Computed values

| compound | space group | system | experiment | theory | mean atomic volume [Å³ per atom] |
|---|---|---|---|---|---|
| chalcopyrite AgAlS2 | I-42d, no. 122 | - | volume = 20.80 Å³/atom (diffraction) | DFT (PBEsol) | 20.7 |
| LuSc2S3 | P-3m1, no. 164 | - | - | HSE06 hybrid DFT | 18.1 |
| NbS2 | R-3m, no. 166 | under an applied pressure of 1 GPa | - | DFT-LDA | 18.2 |
| PtRh3 | P4/mmm | - | - | TPSS | 14.2 |
| CsK2Au3Br6 | C2/m, no. 12 | - | - | r2SCAN meta-GGA | 48.2 |
| ordered ZnSe0.5S0.25Te0.25 | Pm, no. 6 | - | - | PET-OMat-S (machine-learned potential) | 24.2 |
| defect chalcopyrite CdAl2Te4 | - | - | - | PET-OMAD-S (machine-learned potential) | 31.6 |
| A15 V3Sn | Pm-3n | - | volume = 15.35 Å³/atom (diffraction) | DFT (PBEsol) | 14.7 |
| ordered AgIn0.5Ga0.5O2 | P-3m1, no. 164 | - | - | r2SCAN meta-GGA | 13.3 |
| Cd3In2GaSb3S3 | Cm, no. 8 | - | - | MACE-MPA-0 (machine-learned potential) | 30.2 |
| GeC | R-3m, no. 166 | -1.5% biaxial strain parallel to (0001) | - | PET-OMat-S (machine-learned potential) | 12.2 |
| AgCuSn2 | P4/mmm, no. 123 | - | - | HSE06 hybrid DFT | 20.4 |
| Hf3N2 | C2/m, no. 12 | - | - | SCAN+rVV10 | 13.5 |
| ZnAl2SnN4 | Pm, no. 6 | - | - | MS1 | 12.0 |
| TiWAl | Fmm2, no. 42 | - | - | r2SCAN meta-GGA | 15.9 |
| Y3Ag2Al | P4/mmm | - | - | WC | 23.0 |
| PrCoCuB2 | F222, no. 22 | - | - | DFT (PBEsol) | 12.3 |
| Ta2NbB4 | Immm | - | - | DFT (PBEsol) | 10.2 |
| ordered Cd0.25Zn0.75Se0.5Te0.5 | Pm, no. 6 | -1.2% biaxial strain parallel to (010) | - | SOGGA | 25.9 |
| CrB-type YCo | Cmcm | - | - | r2SCAN meta-GGA | 20.8 |
| rutile-type RuO2 | - | +2% biaxial strain parallel to (110) | unstrained RuO2 (P42/mnm): volume = 10.46 Å³/atom (diffraction) | r2SCAN+SOC | 10.7 |
| CaNiCu2 | R3m, no. 160 | - | - | DFT (PBEsol) | 17.1 |
| ordered KCaI0.5Br2.5 | Amm2, no. 38 | - | - | HSE06 hybrid DFT | 34.7 |
| Ga2SSe2 | Cc, no. 9 | - | - | r2SCAN meta-GGA | 24.4 |
| Ga2Al2N3As | Pm | - | - | r2SCAN meta-GGA | 13.2 |
| Ag2TiSeTe2 | Cmc2_1, no. 36 | - | - | DFT (PBEsol) | 27.7 |
| Mg2BeHgZn2Te4S2 | P1, no. 1 | - | - | r2SCAN meta-GGA | 26.6 |
| In2Ga2N3As | Pmm2, no. 25 | +3.6% biaxial strain parallel to (010) | - | DFT (PBEsol) | 16.4 |
| InGa2AlN2As2 | Pm | at 6 GPa | - | HSE06 hybrid DFT | 16.4 |
| Sc2PN | R-3m, no. 166 | - | - | DFT-LDA | 13.9 |
| TiAs2O6Cl2 | P-3, no. 147 | - | - | r2SCAN+D3(BJ) | 19.7 |
| MgGa2O3Se | P1 | - | - | DFT (PBEsol) | 15.4 |